{"compound": "orthorhombic PtSi", "method": "DFT-PBEsol", "energy of formation [eV/atom]": -0.7, "observed": "formation enthalpy -120 kJ/mol (298.15 K)"}
{"compound": "InGaS2", "system": "two-dimensional (2D) nanosheet", "method": "MACE-MPA-0+D3(BJ) (machine-learned potential)", "energy of formation [eV/atom]": -0.6}
{"compound": "Ni2SnBi", "space_group": "P-3m1, No. 164", "system": "(2,2) superlattice", "method": "LAK", "remark": "doubtful: it includes the strain energy of another functional's geometry", "energy of formation [eV/atom]": 0.1}
{"compound": "TaNbCN", "space_group": "P321, No. 150", "system": "(1,1) superlattice", "method": "PET-MAD-S 1.6 (machine-learned potential)", "energy of formation [eV/atom]": -0.8}
{"compound": "Ni2GeSi", "space_group": "Pmc2_1, No. 26", "method": "DFT-PBE", "energy of formation [eV/atom]": -0.4}
{"compound": "SrPtAl", "space_group": "P-6m2, No. 187", "method": "PET-OMat-S (machine-learned potential)", "energy of formation [eV/atom]": -0.8}
{"compound": "PtRuNi2Si4", "space_group": "Pm, No. 6", "method": "DFT-PBE", "energy of formation [eV/atom]": -0.6}
{"compound": "Sn4S4Se3Te", "space_group": "P3m1, No. 156", "method": "r2SCAN+rVV10", "remark": "doubtful: it includes the strain energy of another functional's geometry", "energy of formation [eV/atom]": -0.4}
{"compound": "beta-Mg3As2", "space_group": "P-3m1", "method": "DFT-PBEsol", "energy of formation [eV/atom]": -0.6, "observed": "Mg3As2 (cubic, Ia-3): formation enthalpy -421 kJ/mol"}
{"compound": "PbGeSe2Te", "system": "sheet", "method": "r2SCAN+SOC", "remark": "doubtful: it includes the strain energy of another functional's geometry", "energy of formation [eV/atom]": -0.1}
{"compound": "Bi2SeTe2", "system": "two-dimensional (2D) nanosheet", "method": "DFT (LDA)", "energy of formation [eV/atom]": -0.2}
{"compound": "GeBi2SeTe3", "system": "sheet", "method": "DFT-PBEsol", "remark": "doubtful: it includes the strain energy of another functional's geometry", "energy of formation [eV/atom]": -0.2}
{"compound": "ZrS2", "system": "two-dimensional (2D) nanosheet", "method": "DFT (LDA)", "energy of formation [eV/atom]": -1.7}
{"compound": "GaAlSbAs", "space_group": "Pc, No. 7", "system": "(2,2) superlattice", "method": "DFT-PBE", "energy of formation [eV/atom]": -0.3}
{"compound": "Ni2BC", "space_group": "Pmma", "system": "1 + 1 superlattice", "method": "rSCAN", "remark": "doubtful: it includes the strain energy of another functional's geometry", "energy of formation [eV/atom]": 0.3}
{"compound": "Zr2SO", "space_group": "P-6m2, No. 187", "method": "MACE-MPA-0+D3(BJ) (machine-learned potential)", "energy of formation [eV/atom]": -1.9}
{"compound": "In6PNAs4", "space_group": "Pmm2, No. 25", "system": "(1,1) superlattice", "method": "DFT-PBEsol", "energy of formation [eV/atom]": -0.1}
{"compound": "NbWSe2Te2", "space_group": "P3m1", "method": "DFT (LDA)", "energy of formation [eV/atom]": -0.4}
{"compound": "CoNiPtCu3", "space_group": "P3m1, No. 156", "system": "(1,1) superlattice", "method": "WC", "remark": "doubtful: it includes the strain energy of another functional's geometry", "energy of formation [eV/atom]": 0.0}
{"compound": "MnCdAsI", "space_group": "P3m1, No. 156", "method": "MACE-MPA-0 (machine-learned potential)", "energy of formation [eV/atom]": -0.1}
{"compound": "SrCd2As2", "space_group": "P-3m1, No. 164", "method": "DFT-PBE", "energy of formation [eV/atom]": -0.6}
{"compound": "fct PtFe", "method": "MS2", "energy of formation [eV/atom]": -0.3, "observed": "formation enthalpy -45.9 kJ/mol (give or take 0.02)"}
{"compound": "Ti2HfSiS8", "space_group": "Pmmm, No. 47", "system": "(1,1) superlattice", "method": "DFT-PBEsol", "energy of formation [eV/atom]": -1.1}
{"compound": "PbSnSTe", "space_group": "Pmm2, No. 25", "method": "SCAN", "remark": "doubtful: it includes the strain energy of another functional's geometry", "energy of formation [eV/atom]": -0.3}